formula & space group & case & method & remark & result & experiment \\
\hline
Cs$_2$SbOF$_5$ & I4mm & - & HSE06 hybrid DFT & - & calculated widest gap near the Fermi level 5.169 eV; calculated gap between filled and empty levels 5.169 eV & - \\
Sn$_3$Ge$_3$Se$_4$Te$_2$ & Cm & - & HSE06 hybrid DFT & - & calculated widest gap near the Fermi level 0.525 eV; calculated gap between filled and empty levels 0.525 eV & - \\
Ge$_3$Bi$_{10}$Se$_2$Te$_{21}$ & Cm & middle pair & HSE06 hybrid DFT & - & calculated widest gap near the Fermi level 0.808 eV; calculated gap between filled and empty levels 0.808 eV & - \\
scheelite-type YVO$_4$ & - & hydrogen-for-oxygen substitution (H$_{O}$), 12.5% H & r2SCAN meta-GGA & doubtful & calculated widest gap near the Fermi level 2.089 eV & undoped YVO4 (I41/amd): band gap = 3.5 eV (host of activated phosphor) \\
SiN$_2$ & Pa-3 & tungsten-for-silicon substitution (W$_{Si}$), 1 in 16 & DD-PBE0 & - & calculated widest gap near the Fermi level 2.220 eV; calculated gap between filled and empty levels 1.948 eV; net spin moment of the cell 2 μB; largest spin moment on one atom 1.546 μB & - \\
mullite-type Bi$_2$Al$_4$O$_9$ & - & zinc-for-bismuth substitution (Zn$_{Bi}$), 1 in 4 & DD-r²SCANH & - & calculated widest gap near the Fermi level 4.299 eV; calculated gap between filled and empty levels 0.844 eV; net spin moment of the cell 1 μB; largest spin moment on one atom 0.166 μB & - \\
orthorhombic SiSe$_2$ & - & iridium-for-silicon substitution (Ir$_{Si}$), 1 in 12 & r²SCAN+D3(BJ) & - & calculated widest gap near the Fermi level 0.744 eV; calculated gap between filled and empty levels 0.594 eV & undoped SiSe2 (phase not stated): band gap = 2.4 eV \\
CoIn$_2$O$_4$ & Fd-3m & neutral indium vacancy defect (Vac$_{In}$), 28-atom cell & PBEsol0 & - & calculated widest gap near the Fermi level 1.242 eV; calculated gap between filled and empty levels 0.890 eV; net spin moment of the cell 15 μB; largest spin moment on one atom 2.995 μB & - \\
Ag2SiS3 & Cc & Pt substituting for Ag (site 1 of 2), 1 in 12 & DFT (PBEsol) & - & calculated widest gap near the Fermi level 0.561 eV; calculated gap between filled and empty levels 0.194 eV & - \\
Hf$_2$TiSnS$_8$ & P3m1 & neutral titanium on the hafnium site (Ti$_{Hf}$) (site 1 of 2), 36-atom cell & HSE06+D3(BJ) & - & calculated widest gap near the Fermi level 1.258 eV; calculated gap between filled and empty levels 1.258 eV & - \\
polar orthorhombic ZrO$_2$ & - & barium-for-zirconium substitution (Ba$_{Zr}$), 1 in 16 & HSE12s+SOC & - & calculated widest gap near the Fermi level 5.705 eV; calculated gap between filled and empty levels 5.705 eV & undoped ZrO2 (phase not stated): band gap = 5.8 eV \\
ScIn$_3$GaN$_5$ & Imm2 & aluminum-for-indium substitution (Al$_{In}$) (site 1 of 3), 1 in 15 & HSE06 hybrid DFT & - & calculated widest gap near the Fermi level 1.486 eV; calculated gap between filled and empty levels 1.486 eV & - \\
Mg$_2$Sn$_2$PAs$_3$ & C2 & lead-for-tin substitution (Pb$_{Sn}$), 1 in 8 & DD-RSH-CAM & - & calculated widest gap near the Fermi level 1.304 eV; calculated gap between filled and empty levels 1.304 eV & - \\
BiGaO$_3$ & Pnma & - & HSE06 hybrid DFT & - & calculated widest gap near the Fermi level 3.994 eV; calculated gap between filled and empty levels 3.994 eV & - \\
SrNb$_2$V$_2$O$_{11}$ & Cm & zirconium-for-vanadium substitution (Zr$_{V}$) (site 1 of 2), 1 in 4 & r2SCAN meta-GGA & - & calculated widest gap near the Fermi level 2.518 eV; calculated gap between filled and empty levels 0.283 eV & undoped SrNb2V2O11 (Cm): band gap = 2.01 eV (powder, UV-vis diffuse reflectance) \\
BaHfN$_2$ & P4/nmm & silicon-for-nitrogen substitution (Si$_{N}$) (6-fold site), 1 in 16 & r2SCAN meta-GGA & - & calculated widest gap near the Fermi level 0.486 eV; calculated gap between filled and empty levels 0.000 eV & undoped BaHfN2 (P4/nmm): band gap = 2.17 eV (polycrystal, optical absorption edge) \\
Mg$_2$Hg$_5$Te$_7$ & Cm & aluminum-for-mercury substitution (Al$_{Hg}$) (site 1 of 5), 1 in 15 & HSE06 hybrid DFT & - & calculated widest gap near the Fermi level 0.230 eV; calculated gap between filled and empty levels 0.000 eV & - \\
Ni$_3$V$_2$O$_8$ & Cmce & ruthenium-for-vanadium substitution (Ru$_{V}$), 1 in 4 & HISS & - & calculated widest gap near the Fermi level 2.388 eV; calculated gap between filled and empty levels 2.388 eV; net spin moment of the cell 11 μB; largest spin moment on one atom 1.759 μB & undoped Ni3V2O8 (Kagome staircase, Cmce): band gap = 2.29 eV (single crystal, 300 K, optical absorption) \\
Y$_3$GaS$_6$ & Cmc2$_1$ & - & r2SCAN meta-GGA & - & calculated widest gap near the Fermi level 2.502 eV; calculated gap between filled and empty levels 2.502 eV & band gap = 2.88 eV (powder, optical absorption edge) \\
orthorhombic LaTaO$_4$ & - & iridium-for-tantalum substitution (Ir$_{Ta}$), 1 in 4 & r²SCAN+D3(BJ)-ATM & doubtful & calculated widest gap near the Fermi level 1.548 eV & - \\
Pb$_6$S$_3$Se$_2$Te & P-3m1 & neutral selenium vacancy defect (Vac$_{Se}$), 36-atom cell & HSE06 hybrid DFT & - & calculated widest gap near the Fermi level 0.782 eV; calculated gap between filled and empty levels 0.782 eV & - \\
RbFeS$_2$ & Immm & manganese-for-iron substitution (Mn$_{Fe}$), 1 in 8 & r2SCAN meta-GGA & - & calculated widest gap near the Fermi level 0.801 eV; calculated gap between filled and empty levels 0.000 eV & - \\
RbScIn$_2$Cl$_6$ & R3 & lead-for-indium substitution (Pb$_{In}$) (site 2 of 2), 1 in 6 & HSE06 hybrid DFT & - & calculated widest gap near the Fermi level 2.254 eV; calculated gap between filled and empty levels 1.640 eV; net spin moment of the cell 1 μB; largest spin moment on one atom 0.390 μB & - \\
BeZnGe$_2$As$_4$ & I-4 & indium-for-germanium substitution (In$_{Ge}$) (site 1 of 2), 25% In & LAK & - & calculated widest gap near the Fermi level 0.919 eV; calculated gap between filled and empty levels 0.000 eV & - \\